Simulation summary

HSE06 hybrid DFT predicts that Na3LiO4 in Amm2 has a mean atomic volume of 13.9 Å^3/atom. r2SCAN meta-GGA gives Cs3KTe2Cl8I4 in P-4m2 a mean atomic volume of 37.0 Å^3/atom. MACE-MPA-0 (machine-learned potential) predicts that Rb2LiTiCl6 in No. 164 has a mean atomic volume of 27.9 Å^3/atom. WC gives Au3Cu in No. 194 a mean atomic volume of 16.1 Å^3/atom. In experiments on Au3Cu (Pm-3m), the volume is 15.58 Å³/atom (diffraction).